Computed values

MACE-MPA-0 (machine-learned potential) run on Ti2TaGe3 (space group Pmmm) finished: E_f = -0.25 eV per atom
PBEsol run on β-MoB (space group Cmcm), biaxially strained by +1% in the (010) plane, cell otherwise fixed finished: wavenumber of the lowest-lying optical phonon at the Brillouin zone centre (negative if imaginary) = 196.4 1/cm
rev-vdW-DF2 run on ordered SrZnInAl1.5Ga0.5 (space group C2), at the lattice parameters of Sr2Zn2In2Cd3Ga finished: computed bandgap energy = 0.00 eV
HSE06 run on CuZn2Ge (space group P6_3/mmc) finished: D(E) averaged from about 0.2 eV below to about 0.2 eV above E_F = 0.313 states/eV per atom
PBEsol run on SiGe9 (space group I-4m2), +1.6% uniaxial strain along [110], other dimensions held finished: energy relative to the unstrained structure = 2.140 meV/atom, uniaxial tensile stress (negative in compression) = 1.886 GPa
HSE06 run on MgAg2SnS4 (space group P-42m) (remark: without LO-TO splitting) finished: ω_max(Γ) = 339 1/cm
r2SCAN run on SrPdAs (space group P63/mmc), on the lattice of SrPdP (remark: without LO-TO splitting) finished: ω_max(Γ) = 277 1/cm
B3PW91 run on Bi2TlO4F (space group C2/m) finished: computed minimum direct energy gap = 3.089 eV
LAK run on HgGaS2 (space group I4/mcm) finished: D(E) averaged from about 0.2 eV below to about 0.2 eV above E_F = 0.279 states/eV per atom
GFN1-xTB (tight binding) run on MoS3 (space group Imma), -1% biaxial strain in the (001) plane finished: D(E) averaged from about 0.2 eV below to about 0.2 eV above E_F = 0.553 states/eV per atom, energy relative to the unstrained structure = 2.256 meV/atom, average in-plane stress (σ_xx + σ_yy)/2 (tensile > 0) = -1.622 GPa
HSE06 run on ordered Mg0.2Hg0.4Zn0.4S (space group I-4m2) finished: wavenumber of the lowest-lying optical phonon at the Brillouin zone centre (negative if imaginary) = 24.19 1/cm
PBEsol+D3(BJ) run on Mg2GeO4 (space group Cmc2_1), pressure: 5 GPa finished: volume = 9.1 Å³/atom [experimental value: Mg2GeO4 (Fd-3m) at ambient pressure: volume = 10.01 Å³/atom (diffraction)]
AM05+SOC run on CoPdAgIn (space group Pmmm), +4.5% shear, axes [001] and [010] finished: net magnetic moment μ = 0.30 μB/atom
HSE06 run on CaY2Al9 (space group R-3m) finished: D(E) averaged from about 0.4 eV below to about 0.4 eV above E_F = 0.392 states/eV per atom
MVS run on AgH2N (space group P-42_1m) finished: computed bandgap energy = 0.50 eV
PBEsol+SOC run on InAg2Sb (space group Pmmm) finished: D(E) averaged from about 0.2 eV below to about 0.2 eV above E_F = 0.356 states/eV per atom
PBEsol run on Ge3C (space group P3m1), biaxially strained by -2.4% in the (10-10) plane, cell otherwise fixed finished: D(E) averaged from about 0.2 eV below to about 0.2 eV above E_F = 0.210 states/eV per atom, average Fermi velocity = 4.578 10⁵ m/s, intraband plasma frequency ω_p (isotropic average) = 3.441 eV, energy relative to the unstrained structure = 15.64 meV/atom, average in-plane stress (σ_xx + σ_yy)/2 (tensile > 0) = -6.467 GPa
GFN1-xTB (tight binding) run on GaAl2P3 (space group P3m1), pressure: 1.5 GPa finished: volume = 21.3 Å³/atom
HSE06 run on ordered Rb0.5Cs0.5ZnAs (space group P-3m1) finished: frequency of the highest optical mode at Γ in the computed cell = 229.5 1/cm
LDA run on ordered CdSe0.25S0.75 (space group P-43m) (remark: doubtful: it includes the strain energy of another functional's geometry) finished: energy relative to the composition-weighted average of CdS and CdSe in their F-43m forms = 4.565 meV/atom
HSE06 run on MgGa2S4 (space group P-42m) finished: computed minimum direct energy gap = 3.246 eV
PBEsol+D3(BJ) run on Sr3S2Te (space group P-3m1) finished: elastic Debye temperature θ_D = 290.3 K
revM11 run on YSc2AlN4 (space group R-3m), at 6 GPa finished: computed minimum direct energy gap = 8.214 eV
PBEsol run on Cd4SSeTe2 (space group R-3m), at 1.5 GPa finished: volume = 23.4 Å³/atom